Computed values

Formula & Symmetry & Functional & ΔE_f [eV/atom] & experimental value \\
\hline
Ti2Rh & #139 & DFT (r2SCAN) & -0.7 & - \\
skutterudite rhodium triantimonide & - & r²SCAN+rVV10 & -0.4 & formation enthalpy -140 kJ/mol, or -0.35 eV per atom (give or take 0.022, by direct synthesis calorimetry) \\
wurtzite-derived orthorhombic zinc tin nitride & #33 & HSE06+D3 & -0.1 & - \\
Ba2PtGa & #38 & r²SCAN+rVV10 & -0.7 & - \\
V7Zn & #166 & DFT (r2SCAN) & 0.0 & - \\
Au7Sn2 & #166 & DFT (r2SCAN) & 0.1 & - \\
Fe3Sn & #221 & DFT (r2SCAN) & 0.1 & - \\
caesium telluride (Cs2Te) & #62 & r²SCAN+rVV10 & -1.3 & formation enthalpy -363 kJ/mol (at 298.15 K, by solution calorimetry) \\